DFT results

Calculations on Mo2GeB2 [Pmmn, orthorhombic] with DFT-r2SCAN yield a ρ_calc of 7.67 g/cm3, an E_coh of 5.75 eV per atom and an electronic density of states at the Fermi level N(EF) of 0.349 per eV per atom.
With HSE06+D3, we obtain for WBS4 [P1, triclinic] a formation energy per atom of -0.65 eV per atom.
With DFT-PBEsol, we obtain for BeIr2SrB [Fdd2, orthorhombic] a net magnetic moment μ of 0.00 μB/atom.
Calculations on the (1 1 0) Ni2Tb2Li surface [P4/mbm, tetragonal] with RPBE (remark: on (110), next to Li, Ni and Tb) yield a dissociation barrier of adsorbed N2 (RPBE) of 0.66 eV and a RPBE energy of N2 fragments coadsorbed on neighboring sites of -1.77 eV.
Calculations on TaTiCuO5 [C2/m, monoclinic] with DFT-r2SCAN yield a volume of 14.4 Å^3/atom.
Calculations on Ir2Ru3V [Cmcm, orthorhombic] with DFT-r2SCAN yield a formation energy per atom of -0.28 eV per atom.
With DFT-r2SCAN, we obtain for AlTlS2 [I-42d, tetragonal] a formation energy per atom of -1.00 eV per atom.
With DFT-r2SCAN, we obtain for Al2Be3C3 [Cm, monoclinic] a bulk modulus B of 178 GPa.
Calculations on Mo7Ti2NiS18 [Cm, monoclinic] with DFT-r2SCAN yield a ρ_calc of 4.50 g/cm3, an E_compound − E_competing phases of 73 meV/atom, an E_coh of 4.80 eV per atom and an electronic density of states at the Fermi level N(EF) of 0.25 per eV per atom.
With DFT-r2SCAN, we obtain for the (3 1 1) cubic Laves phase Rh2Y surface (remark: on (311), next to Rh and Y) a r2SCAN N2* dissociation barrier of 1.32 eV, an ETS for N2 dissociation in r2SCAN of -0.07 eV and a final-state energy for N2 dissociation onto adjacent sites (r2SCAN) of -1.86 eV.
Calculations on Mg5Si3 [P63/m, hexagonal] with DFT-PBEsol yield a bulk modulus B of 62 GPa.
Calculations on the (130) surface of Zr3SiC [Cmcm] with DFT-r2SCAN yield a workfunction of 3.90 eV.
Calculations on Be31GeTe32 [P-43m, cubic] with DFT-r2SCAN yield a volume of 23.1 Å^3/atom.
With DFT-r2SCAN, we obtain for YMnFeO4 [Pnma] a formation energy per atom of -2.53 eV per atom.
Calculations on Co6Ga2N [I4/mmm] with DFT-r2SCAN yield a formation energy per atom of -0.05 eV per atom.
With r2SCAN+rVV10, we obtain for the (01-15) Th2SiC surface [R-3m, rhombohedral] a workfunction of 2.78 eV.
With DFT-r2SCAN, we obtain for CrAlZnS4 [Imma, orthorhombic] a formation energy per atom of -1.14 eV per atom.
Calculations on potassium tetraoxotechnetate(VII) [Pbcn, orthorhombic] with r2SCAN+rVV10 yield a volume of 17.0 Å^3/atom. As measured, KTcO4 (I41/a) has a volume of 16.99 Å³/atom (diffraction).
Calculations on Bi8In3IrTa4O28 [P1] with DFT-HSE06 yield a computed energy gap of 2.38 eV.
With r2SCAN+U, we obtain for Ho2Mn2O7 [Fd-3m] a G-modulus of 124 GPa and an elastic modulus (E) of 312 GPa.
Calculations on Nb2AlLi7O10 [P-1, triclinic] with DFT-r2SCAN yield a ρ_calc of 3.89 g/cm3, an E_compound − E_competing phases of 18 meV/atom and an E_coh of 5.47 eV per atom.
Calculations on FeK2Si3O9 [P-1, triclinic] with r2SCAN+U yield a G-modulus of 35 GPa and an elastic modulus (E) of 90 GPa.
Calculations on Al2In2LiAs3Te2 [I-4m2, tetragonal] with r2SCAN+rVV10 yield a formation energy per atom of -0.58 eV per atom.
Calculations on Hf7CaS12 [C2/m, monoclinic] with DFT-r2SCAN yield a net magnetic moment μ of 0.00 μB/atom.
Calculations on Ir3Co2 [P63/mmc, hexagonal] with DFT-r2SCAN yield a formation energy per atom of 0.01 eV per atom.
With DFT-r2SCAN, we obtain for the (2 1 -1) Ti5N2 surface [C2/c, monoclinic] a workfunction of 3.21 eV.
Calculations on In2SbP [I-42d, tetragonal] with r2SCAN+rVV10 yield a volume of 29.7 Å^3/atom.
With r2SCAN+rVV10, we obtain for HfAsSe [P4/nmm, tetragonal] a formation energy per atom of -1.07 eV per atom.
With r2SCAN+U, we obtain for Mo2ZnO4 [Pmma, orthorhombic] a G-modulus of 50 GPa and an elastic modulus (E) of 136 GPa.
Calculations on Zr3Ga2Ge3Te [Pmmn] with DFT-r2SCAN yield a bulk modulus B of 88 GPa.
Calculations on Ga4Zn3Ge3N10 [P1, triclinic] with DFT-HSE06 yield a net magnetic moment μ of 0.00 μB/atom.
Calculations on PdCoFe5V [P4/mmm, tetragonal] with DFT-r2SCAN yield a volume of 12.4 Å^3/atom.